First-principles data

Calculations on ordered Sn0.25Ge0.75S [C2/m] (under biaxial strain of -3% in the (001) plane) with r²SCAN+rVV10 yield a computed E_gap of 0.00 eV. In the lab, Sn0.25Ge0.75S (Pnma) shows a band gap of 1.4 eV (nanostructure, diffuse reflectance).